First-principles data

| Compound | Space group | System | Theory | Result | experimental value |
|---|---|---|---|---|---|
| GaGeInTe | Pmma | (111) facet | r2SCAN+rVV10 | valence band maximum below the vacuum level 4.44 eV | - |
| Ag3Ge5P6 | I-43m | - | r2SCAN | volume per atom 19.9 Å3/atom | volume = 19.64 Å³/atom (diffraction) |
| CuLa2O5Y | Pmmm | - | r2SCAN | net spin moment 0.00 μ_B/atom | - |
| Pb9Ti5O28 | P-1 | - | r2SCAN+U+rVV10 | formation enthalpy -1.84 eV per atom | - |
| Ir2Ni2S5 | Cm | - | r2SCAN+rVV10 | net spin moment 0.00 μ_B/atom | - |
| CoF7MnY | Pna21 | - | r2SCAN+U | formation enthalpy -3.37 eV per atom | - |
| MoN6Tc2Zn2 | Cm | - | r2SCAN | bulk modulus 236 GPa | - |
| Ag3Co3Y | Cmcm | - | r2SCAN | volumetric mass density 8.60 g/cc; E_compound − E_competing phases 69 meV atom⁻¹; cohesive energy 3.92 eV per atom; total density of states (TDOS) at E_F 0.50 per eV per atom | - |